Task: estimate the PBE result for Al₃Ga₃Pt₂Pd₂La₂ [P-3m1] (remark: doubtful: it includes the strain energy of another functional's geometry).
Answer: energy of mixing from La2Pd4Ga3Al3 and La2Pt4Ga3Al3 in the P6/mmm structure -4.648 meV/atom

Task: estimate the PBE0 result for InKSe₂ [I-42d].
Answer: theoretical band gap 2.78 eV
In the lab, InKSe2 (C2/c) shows an optical gap of 2.71 eV (at an unstated temperature, from a Tauc plot of absorption, on a film).